Simulation summary

compound; space group; theory; ΔHf [eV/atom]; lab value
KNaB₂O₄; R32, #155; DFT (r2SCAN); -2.42; -
CaPtRh₂O₆; Cmcm, #63; DFT (r2SCAN); -1.32; -
Sc₂RhBr₂; P-3m1, #164; r2SCAN+rVV10; -1.33; -
CsNbS₂; R3m, #160; DFT (r2SCAN); -1.28; -
IrReAs2Te2; P21; r2SCAN+rVV10; -0.18; -
LaNiAsN; P4/nmm, #129; DFT (r2SCAN); -1.02; -
KPH2S4; Fdd2; r2SCAN+rVV10; -0.54; -
LiNi₂Si; Fm-3m, #225; DFT (r2SCAN); -0.48; -
TlH₃S₂; Pmc2₁, #26; r2SCAN+rVV10; -0.20; -
SrBON; P21/c; DFT (r2SCAN); -2.18; -
Zr₂BeSi; Amm2, #38; DFT (r2SCAN); -0.68; -
MgPd₂Cd₂; I4/mmm, #139; DFT-PBEsol; -0.45; -
LiCd₂BrCl₄; Cm, #8; r2SCAN+D4; -1.50; -
platinum monoboride; P4/nmm, #129; DFT (r2SCAN); -0.14; -
diyttrium carbide electride; -; DFT (r2SCAN); -0.42; -
Li₄CdAs₂; Pmm2, #25; r2SCAN+rVV10; -0.68; -
Ba₄Cd₂SbAs₃; Cm, #8; r2SCAN+rVV10; -1.13; -
lithium hexafluoroaluminate; R3, #146; DFT-PBEsol; -3.22; Li3AlF6 (B): formation enthalpy = -3.507 eV/atom (298 K)
α-titanium nitride iodide; Pmmn, #59; r2SCAN+D4; -1.40; -
Lu₂SnI₂; P-3m1, #164; optB86b-vdW; -1.00; -
GaNbTe; P4/nmm, #129; DFT (r2SCAN); -0.40; -
Al2Se3; Cc; r2SCAN+rVV10; -0.99; formation enthalpy = -566.8 kJ/mol (powder, 298 K, tabulated standard enthalpy of formation)
KCuZrSe₃; Cmcm, #63; hybrid DFT (HSE06); -1.30; -
KCuHfTeS₂; Cmcm, #63; DFT (r2SCAN); -1.25; -